First-principles data

KLaNb2O6 (space group P4/mmm) by DFT (r2SCAN) => cell length a 4.047 angstrom, lattice constant c 8.010 angstrom, calculated density 5.821 g/cc, avg. NN distance rNN 2.170 angstrom, shortest bond length from Nb to its first coordination sphere 1.986 angstrom, longest Nb–X distance (X = first-shell neighbor) 2.030 angstrom
In3PSb2 (space group I4/mmm), at 1 GPa by DFT (r2SCAN) => cell length a 4.163 angstrom, lattice constant c 17.65 angstrom, calculated density 6.719 g/cc, avg. NN distance rNN 2.818 angstrom, shortest bond length from In to its first coordination sphere 2.683 angstrom, longest In–X distance (X = first-shell neighbor) 3.167 angstrom
TiSiC2 (space group P3m1) by DFT (PBEsol) => cell length a 3.178 angstrom, lattice constant c 10.57 angstrom, calculated density 3.588 g/cc, avg. NN distance rNN 1.935 angstrom, shortest bond length from C to its first coordination sphere 1.890 angstrom, longest C–X distance (X = first-shell neighbor) 2.073 angstrom
Cd5SSe2Te2 (space group Imm2) by DFT (r2SCAN) => cell length a 4.439 angstrom, unit-cell parameter b 4.440 angstrom, lattice constant c 31.02 angstrom, calculated density 5.471 g/cc, avg. NN distance rNN 2.676 angstrom
TiVO4 (space group I-4m2), +2% biaxial strain in the (110) plane by DFT (PBEsol) => cell length a 3.742 angstrom, lattice constant c 9.550 angstrom, calculated density 4.046 g/cc, avg. NN distance rNN 1.916 angstrom, shortest bond length from V to its first coordination sphere 1.908 angstrom, longest V–X distance (X = first-shell neighbor) 1.939 angstrom
3R-MoS2 (space group R3m), at 2 GPa by PBE+D3(BJ) => cell length a 3.136 angstrom, lattice constant c 17.51 angstrom, calculated density 5.344 g/cc, avg. NN distance rNN 2.392 angstrom, shortest bond length from Mo to its first coordination sphere 2.391 angstrom, longest Mo–X distance (X = first-shell neighbor) 2.393 angstrom; vs expt.: MoS2 (3R, R3m) at ambient pressure: density 5.0098 g/cm³ (single crystal); MoS2 (molybdenite-3R, R3m) at ambient pressure: a = 3.16, c = 18.45 Å
Mn2FeCo (space group Pmm2) by DFT (PBE) (remark: doubtful) => cell length a 2.467 angstrom, unit-cell parameter b 3.921 angstrom, lattice constant c 4.301 angstrom, calculated density 8.965 g/cc, avg. NN distance rNN 2.419 angstrom
NaLuS2 (space group R-3m) by DFT (PBE) => cell length a 3.904 angstrom, lattice constant c 20.03 angstrom, calculated density 4.938 g/cc, avg. NN distance rNN 2.755 angstrom; vs expt.: a = 3.891, c = 19.85 Å (300 K, diffraction)